DFT results

Formula  Symmetry  System  Theory  Result  experimental value
Cs2LiFeF6  #123  -  r²SCAN+U  atomic volume 16.4 A^3/atom  -
InWO4  #2  -  r²SCAN  bulk modulus 186 GPa  -
CsCuZnSe2  I-4m2  -  HSE06  calculated VBM–CBM gap 2.04 eV  -
BeTiN2  P3m1  -  r²SCAN  heat of formation -1.43 eV atom⁻¹  -
BeB  #221  no spin  PBE  heat of formation 0.70 eV atom⁻¹  -
magnesium antimonate  #162  -  r²SCAN  atomic volume 11.7 A^3/atom  MgSb2O6 (P42/mnm): volume = 10.97 Å³/atom (diffraction)
CsCaAlF6  #216  -  HSE06  calculated minimum direct band gap 9.47 eV; density ρ 3.61 g cm⁻³  -
Sc4GaTe2  #140  -  PBE  density ρ 5.04 g cm⁻³; cohesive energy (E_coh) 4.22 eV atom⁻¹; electronic density of states at the Fermi level N(EF) 1.16 per eV per atom  -
Gd2C  R-3m  -  r²SCAN+rVV10  atomic volume 23.1 A^3/atom  -
CsAl(OH)4  #85  -  PBE  heat of formation -1.65 eV atom⁻¹  -
ThAu2Ge2  #139  -  r²SCAN  total magnetic moment per atom 0.00 μB/atom  -
LiFeScS3  #12  -  r²SCAN+rVV10  density ρ 3.37 g cm⁻³; energy relative to competing phases 63 meV atom⁻¹; cohesive energy (E_coh) 4.81 eV atom⁻¹  -
In2ZrBr6  P21/c  -  r²SCAN+rVV10  energy required to release solid Br 1.62 eV atom⁻¹; mass of bromine liberated in step 1 relative to initial sample mass 30.0 %  -
strontium gallium tantalate  #12  -  DD-r²SCANH with spin-orbit coupling  calculated VBM–CBM gap 6.64 eV  -
ThNH  #62  -  r²SCANh  calculated minimum direct band gap 3.47 eV; density ρ 9.53 g cm⁻³; energy relative to competing phases 76 meV atom⁻¹  -
CaGa3N3  R3m  -  r²SCAN  atomic volume 12.7 A^3/atom  -
Ta3C2  #12  -  PBE  density ρ 14.56 g cm⁻³; energy relative to competing phases -13 meV atom⁻¹; cohesive energy (E_coh) 8.67 eV atom⁻¹; electronic density of states at the Fermi level N(EF) 0.30 per eV per atom  -
BaBeSiO4  #8  -  r²SCAN  total magnetic moment per atom 0.00 μB/atom  -
Hf3Te2S2Br4  #10  -  r²SCAN+rVV10  total magnetic moment per atom 0.00 μB/atom  -
CuGaSi2As4  #121  -  r²SCAN+rVV10  heat of formation -0.17 eV atom⁻¹  -
Ba2Pt8Ag2Zn7  C2/m  -  HSE06  calculated VBM–CBM gap 0.00 eV  -
La2GeBr2  #166  -  vdW-DF-cx  atomic volume 33.0 A^3/atom  -
Si5N2Te2Cl10  P1  -  r²SCAN+D4  density ρ 2.30 g cm⁻³; energy relative to competing phases 86 meV atom⁻¹  -
NdSF  P4/nmm  -  PBE  density ρ 5.92 g cm⁻³; energy relative to competing phases -33 meV atom⁻¹  density = 6.06 g/cm³ (tetragonal PbFCl type, X-ray density)
NaRhIn2  #63  -  r²SCAN  density ρ 6.87 g cm⁻³; energy relative to competing phases 70 meV atom⁻¹; electronic density of states at the Fermi level N(EF) 0.37 per eV per atom  -
silver aluminum disulfide  #156  -  r²SCANh  calculated minimum direct band gap 3.02 eV; density ρ 4.51 g cm⁻³; energy relative to competing phases 77 meV atom⁻¹  AgAlS2 (chalcopyrite, I-42d): band gap = 3.13 eV, density = 3.94 g/cm³
Ag3BiSe3  #161  -  r²SCAN+rVV10  density ρ 7.61 g cm⁻³; energy relative to competing phases 46 meV atom⁻¹; cohesive energy (E_coh) 3.08 eV atom⁻¹  -
C5H2NBr3Cl2  #1  no spin  r²SCAN+D4  calculated minimum direct band gap 3.14 eV  -
Si2O3(OH)2·2H2O  #9  -  r²SCAN+rVV10  atomic volume 12.0 A^3/atom  -
t-barium tin tetrafluoride  -  -  r²SCAN+rVV10  E_exf per unit area 19.9 meV/Å^2  -
IrInSn3  #152  -  PBE  calculated VBM–CBM gap 0.00 eV  -
BZO  #74  -  r²SCAN+rVV10  calculated VBM–CBM gap 3.76 eV  BaZrO3 (cubic perovskite, Pm-3m): band gap = 5.3 eV